Formula, Space group, Method, Result, expt.
Mn₃GeSeS₃, #160, r2SCAN+rVV10, magnetic moment per atom 0.0 μB/atom, -
Ni₂MgSi₂, #139, DFT (r2SCAN), lowest principal value of ρe-ph at room temperature from the r2SCAN functional 14.36 uOhm cm; ρ_max/ρ_min over crystal directions in r2SCAN 1.08; Ziman resistivity ρe-ph at T = 77 K (r²SCAN) 2.24 uOhm cm; r2SCAN phonon-limited TCR at room temperature 0.379 % per K; Drude relaxation time at room temperature (r2SCAN) 10.7 fs; Drude plasma frequency calculated with r2SCAN 5.50 eV, -
VNaCs₂Cl₆, #225, r2SCAN+rVV10, D_calc 3.41 g/cc; energy relative to the most stable decomposition products -18 meV atom⁻¹; E_coh per atom 3.68 eV/atom, -
2H-TaLiSe₂, #194, hybrid DFT (HSE06), theoretical band-gap energy 1.0 eV, -
B-Ta₂O₅, #15, hybrid DFT (HSE06), theoretical minimum direct band gap 4.99 eV, "Ta2O5 (Amm2): band gap = 4.0 eV (powder, diffuse reflectance)"
Mg2AlB6, P6/mmm, anisotropic Eliashberg theory in PBEsol, Tc obtained by solving the anisotropic Eliashberg equations 23.2 K, -
CaNaAs, #189, DFT (r2SCAN), V/N 24 A^3/atom, -
ErGa3, Pm-3m, "a learned potential, quasi-harmonic to first order, on a structure that the potential relaxed and DFT didn't", MLIP-predicted c-axis CTE at room temperature 16.3 ppm/K, -